Simulation summary

We ran r²SCAN on trigonal YSi4 [P-3m1] and found that its volume is 20.7 Å3/atom.
When Hf2Pt2AlSb [I-42d] is calculated with r²SCAN, the magnetic moment is 0.00 μB/atom.
We ran r²SCANh on triclinic Ag16Cd7PdGe8S32 [P1] (remark: the magnetic order is undecided) and found that its largest site-resolved magnetic moment is 0.91 μ_B and its magnetisation μ0M is 0.02 T.
We ran r²SCAN on cubic W26Cu [Im-3m] (spin-paired calculation) and found that its volume is 15.8 Å3/atom.
When trigonal Pd4SbTe6I [P3m1] is calculated with r²SCAN+rVV10, the volume is 25.3 Å3/atom.
We ran HSE06 with spin-orbit coupling on KBiTe2 [C2/c] and found that its calculated band gap is 1.11 eV.
When Ni2BiSb [P-6m2] is calculated with r²SCAN, the heat of formation is -0.11 eV atom⁻¹.
We ran r²SCAN+rVV10 on orthorhombic BeZrTe(010) [Cmcm] and found that its surface energy γ is 0.22 J/m^2.
When cubic K4Na4Tl3InAl4F24 [P-43m] is calculated with HSE, the calculated band gap is 5.47 eV.
We ran r²SCAN+rVV10 on the (134) surface of Sc4Zr9S24 [Cm] (remark: may be polar) and found that its surface energy γ is 0.75 J/m^2.
We ran r²SCAN+U on monoclinic LiMn2FeO6 [C2/m] and found that its rigidity modulus is 44 GPa and its Young's modulus is 110 GPa.
When orthorhombic Ce4CuO9 [Fmmm] is calculated with r²SCAN, the heat of formation is -3.25 eV atom⁻¹.
When monoclinic Sc2Zr3CoNi4Sn5(20-1) [C2] is calculated with r²SCAN, the work function is 3.96 eV.
We ran r²SCAN on the (100) surface of TlNiO3 [Pnma] and found that its surface energy γ is 1.17 J/m^2.
We ran r²SCAN+rVV10 on Ba8Pd2Au3 [C2/m] and found that its rigidity modulus is 8 GPa and its Young's modulus is 21 GPa.
When Hf7N8 [R-3m] (no spin) is calculated with r²SCAN+rVV10, the ρ_calc is 12.81 g/cm^3, the cohesive energy (E_coh) is 7.58 eV atom⁻¹ and the electronic DOS g(EF) is 0.083 per eV per atom.
When bronze-phase TiO2 is calculated with r²SCAN, the self-trapping energy EST for electrons is 0.12 eV, the separation between the self-trapped electron level and the bottom of the conduction band is 0.62 eV and the Ti-centered electron polaron level depth is 0.62 eV.
We ran r²SCAN on hexagonal Ta2MoN3(21-30) [P-62m] and found that its surface energy γ is 2.49 J/m^2.
We ran r²SCAN on monoclinic AgAuSe [P21/m] (remark: with spin-orbit coupling) and found that its decomposition energy (negative if stable) is 36 meV atom⁻¹.
When orthorhombic YRhO3 [Pnma] is calculated with r²SCAN, the rigidity modulus is 78 GPa and the Young's modulus is 207 GPa.
We ran r²SCAN on tetragonal Ti4Fe3Hg2 [I4/mmm] (remark: the magnetic order is undecided) and found that its largest site-resolved magnetic moment is 1.81 μ_B, its magnetisation μ0M is 0.00 T and its absolute spin polarisation at the Fermi level is 0.00 %.
When orthorhombic RbNbTeO6 [Imma] is calculated with r²SCAN, the heat of formation is -2.06 eV atom⁻¹.
When tetragonal NbO2(110) [I41/a] is calculated with r²SCAN, the work function is 3.87 eV.
We ran r²SCAN on hexagonal SrCo2Al9(10-11) [P6/mmm] (spin-paired calculation) and found that its surface energy γ is 1.49 J/m^2.
We ran r²SCAN+rVV10 on rhombohedral TlErZnS3 [R-3m] and found that its heat of formation is -1.45 eV atom⁻¹.
We ran r²SCAN on a neutral N vacancy in Al38VN39 [Cm] (N-rich) and found that its formation enthalpy is 4.69 eV.
When tetragonal MnGeO4 [P42/m] is calculated with r²SCAN, the heat of formation is -1.87 eV atom⁻¹.
We ran r²SCAN+rVV10 on a neutral Bi vacancy in LiBiTeSe [R3m] (Bi-rich) and found that its formation enthalpy is 2.75 eV.
When tetragonal Mg5Rh2Pt4Tl [P4/mmm] is calculated with GGA-PBEsol, the heat of formation is -0.59 eV atom⁻¹.
When monoclinic Li4ScCr3Si4O16 [P2] is calculated with r²SCAN+U, the magnetic moment is 0.00 μB/atom.
When Cu12Zn6Ge5TeSe24 [C2] is calculated with HSE, the volume is 22.6 Å3/atom.
When CoGa3 [Cmmm] is calculated with r²SCAN, the volume is 15.6 Å3/atom. Measurements on CoGa3 (P42/mnm) find a volume of 15.60 Å³/atom (diffraction).